First-principles data

Compound, Symmetry, System, Theory, Remark, Result, experiment
Cd5Zn intermetallic, #187, -, DFT-PBEsol, -, bulk modulus B0 61 GPa, -
ZnAg2GeS3Te, #8, -, MACE-MPA-0+D3(BJ) (machine-learned potential), -, formation enthalpy -0.32 eV/atom, -
IrTeI, #156, -, PET-MAD-S 1.6+D3(BJ) (machine-learned potential), -, G_VRH 17.93 GPa; Hill-averaged Young's modulus 45.50 GPa; elastic modulus C11 98.25 GPa; elastic modulus C12 25.70 GPa; elastic modulus C13 22.44 GPa; elastic modulus C33 25.52 GPa, -
KInS (potassium indium sulfide), #11, -, DFT-PBEsol, doubtful, mean electronic dielectric constant ε∞ 7.562; orientationally averaged refractive index in the long-wavelength limit 2.750, -
NiAs-type MgSe, -, -, MACE-MPA-0+D3(BJ) (machine-learned potential), -, V/N 20.1 Å³ per atom, -
Pb3S2Se, C2/c, -0.8% biaxial strain in the (001) plane, DFT-r2SCAN, -, V/N 27.4 Å³ per atom, -
CsAgBr2, P4/nmm, -, DFT-r2SCAN, -, lowest optical phonon frequency at Γ (imaginary shown as negative) 24.39 1/cm; mean electronic dielectric constant ε∞ 3.264; orientationally averaged refractive index in the long-wavelength limit 1.806; birefringence Δn (ne − no) -0.051, -
MgNa2GeSe4, #82, under 1 GPa, PET-OMAD-S (machine-learned potential), doubtful: it relaxed to a cell whose proportions differ from the given one's by over 8%; without LO-TO splitting, highest-frequency Γ mode without LO–TO splitting 320 1/cm, -
Al2InPAs2, #44, -, TPSSh, -, calculated band gap Eg 2.12 eV, -
KInW2O8 (potassium indium tungsten oxide), #164, -, evGW0@r²SCAN, -, "calculated direct gap Eg,dir 7.242 eV", -
PtAu4, I4/m, -, EAM (force field), -, lowest optical phonon frequency at Γ (imaginary shown as negative) 78.56 1/cm, -
Zn4SSe2Te, #115, -, Stillinger-Weber (force field), -, V/N 23.6 Å³ per atom, -
Hf2N2Se, #164, -, DFT-PBEsol, -, "lowest optical phonon frequency at Γ (imaginary shown as negative) 115.9 1/cm; κl,avg (300 K) 15.90 W/mK; lattice thermal conductivity κ⊥ (normal to c) at room temperature 19.79 W/mK; κL along the c axis at room temperature 8.140 W/mK; average lattice thermal conductivity of the isotopically pure crystal at room temperature 17.43 W/mK", -
ScBaGeF, #129, +2% (110) biaxial strain, DFT-r2SCAN, -, lattice strain Δd/d0 of the (110) planes -1.200 %, -
Li2Pb2Se3 (lithium lead selenide), #12, -, BLYP, -, V/N 29.3 Å³ per atom, -
RbK2NaBr4 (rubidium potassium sodium bromide), #10, -, r²SCAN+D3(BJ)-ATM, -, lowest optical phonon frequency at Γ (imaginary shown as negative) 39.48 1/cm; mean electronic dielectric constant ε∞ 2.521; orientationally averaged refractive index in the long-wavelength limit 1.588, -
Pt3TiZr2GeSi2, #44, shear strain of +1.5% between the [010] and [001] directions, SevenNet-l3i5 (machine-learned potential), -, energy relative to the unstrained structure 0.520 meV per atom; shear stress 0.582 GPa, -
Mg2HgZnS4, P-4m2, -, DFT-r2SCAN, -, crystallographic density Dx 4.058 g/cm³; avg. NN distance rNN 2.427 Å; cell parameter a 4.001 Å; c-axis lattice parameter 11.32 Å; mean distance d_avg of the 4 nearest atoms from the S site 2.452 Å, -
Ta2WV intermetallic, #123, -, optB88-vdW, -, formation enthalpy -0.03 eV/atom, -
NH4At, Imm2, -, PET-MAD-S 1.6 (machine-learned potential), -, formation enthalpy -0.50 eV/atom, -
Sn2P2Te5, #164, -, DFT-HSE06, doubtful, calculated band gap Eg 0.18 eV, -
Rb4H2ClBr, #10, under 6 GPa, DFT-PBEsol, -, lowest optical phonon frequency at Γ (imaginary shown as negative) 26.13 1/cm, -
Cd3BeS2Se2, #160, -0.5% (10-10) biaxial strain, evGW0@r²SCAN, -, calculated band gap Eg 2.02 eV, -
MnGa2Sn6, P-62m, -, PBEsol+DMFT, not the ground state, maximum long-time d-shell magnetic moment in the paramagnetic phase 3.008 μ_B; largest instantaneous d-electron local moment 3.287 μ_B, -
Al2Te4Se, #87, -, DFT-PBEsol, -, formation enthalpy -0.27 eV/atom, -
GeSiC, #156, -, MACE-MPA-0 (machine-learned potential), without LO-TO splitting, highest-frequency Γ mode without LO–TO splitting 635 1/cm, -
ScCuSi (scandium copper silicide), #194, "(0001)-plane biaxial strain: +1.6%, cell clamped out of plane", DFT-HSE06, -, lowest optical phonon frequency at Γ (imaginary shown as negative) -156.1 1/cm, -
LaSF, P63/mmc, -, DFT-PBEsol, -, "calculated direct gap Eg,dir 1.754 eV", "LaSF (P4/nmm): band gap 2.71 eV (powder, diffuse reflectance)"
RbTl2TaO4, Cm, -, TPSSh, -, "calculated direct gap Eg,dir 4.056 eV", -
Hg2Cd3Se3Te2, #8, -, N12, -, V/N 31.2 Å³ per atom, -
BaYZn4, Immm, -, MACE-MPA-0 (machine-learned potential), doubtful: it relaxed to a cell whose proportions differ from the given one's by over 8%, formation enthalpy -0.23 eV/atom, -
ordered Zr1.5Ti0.5Pd, #38, -, DFT-HSE06, -, formation enthalpy -0.52 eV/atom, -